First-principles data

r2SCAN meta-GGA run on Co7Ni2Al (P4/mmm) finished: bulk modulus B_0 = 198 GPa
r2SCAN+rVV10 run on LaYTiO5 (P21/c) finished: net magnetic moment μ = 0.0 μB per atom
r2SCAN+U run on Bi2Mo2O7 (Cc) finished: E_form = -1.8 eV atom⁻¹
r2SCAN meta-GGA run on SrAuP (P63/mmc) finished: relative energy of the half-Heusler phase = 365 meV/atom
r2SCAN+DMFT at 600 K with J = 0 eV and a fixed double counting, paramagnetic run on VMo3S8 (P-6m2), j: 0.0, double counting: fixed, bands: r2scan, kelvin: 600 finished: energy gap from paramagnetic DMFT = 0.0 eV, mass renormalisation factor within DMFT = 1.26, Sommerfeld coefficient γ per formula unit from DMFT = 9.6 mJ/(mol K²), maximum single-axis long-lived local moment of the paramagnetic phase from DMFT = 0.22 Bohr magnetons, maximum DMFT instantaneous local moment √⟨m_z²⟩ = 1.61 Bohr magnetons
r2SCAN meta-GGA run on Ti8Si (Pca21) finished: ρ = 4.52 g/cm³, energy above the convex hull of competing phases = 52 meV/atom, cohesive energy = 4.87 eV atom⁻¹, electronic DOS g(E_F) = 0.85 per eV per atom
r2SCAN meta-GGA run on LiBa2Al(BF4)2F6 (R3) finished: net magnetic moment μ = 0.0 μB per atom
HSE06 hybrid DFT run on CuGa3P2S2 (P-4m2) finished: calculated E_g (direct) = 1.92 eV
r2SCAN+rVV10 run on NiCoMoS4 (Pm) finished: ρ = 5.08 g/cm³, energy above the convex hull of competing phases = 177 meV/atom, cohesive energy = 4.57 eV atom⁻¹, electronic DOS g(E_F) = 0.33 per eV per atom
r2SCAN+rVV10 run on NiCu4P2 (P4/mmm) finished: atomic volume = 12 Å³ per atom
vdW-DF3-opt2 run on Ge2Sb2Te5 (R-3m) finished: ρ = 6.18 g/cm³, energy above the convex hull of competing phases = 28 meV/atom, electronic DOS g(E_F) = 0.07 per eV per atom [lab value: Ge2Sb2Te5 (phase not stated): density = 6.15 g/cm³ (approximate)]
DFT (PBEsol) run on Y2Fe3Ru (R-3m), (10-17) surface finished: electron work function = 3.4 eV
r2SCAN meta-GGA run on TiWN2 (P4/mmm) finished: calculated bandgap energy = 0.0 eV
r2SCAN meta-GGA run on BaLa3O3 (R3m) finished: ρ = 6.51 g/cm³, energy above the convex hull of competing phases = 156 meV/atom, cohesive energy = 5.67 eV atom⁻¹, electronic DOS g(E_F) = 0.48 per eV per atom
r2SCAN meta-GGA run on VCrGaN (P63mc) finished: maximum magnetic moment on an individual atom = 2.16 Bohr magnetons, saturation magnetisation μ_0M_s = 0.00 T, spin polarization ratio at the Fermi energy (absolute value) = 0.00 %, energy of the lowest non-ferromagnetic order relative to the ferromagnetic state = -55 meV per magnetic atom
GW (G₀W₀@r2SCAN) run on chalcopyrite magnesium silicon nitride finished: calculated bandgap energy = 5.5 eV [lab value: MgSiN2 (wurtzite-type superstructure, orthorhombic, Pna21): band gap = 5.6 eV (powder, X-ray absorption and emission spectroscopy)]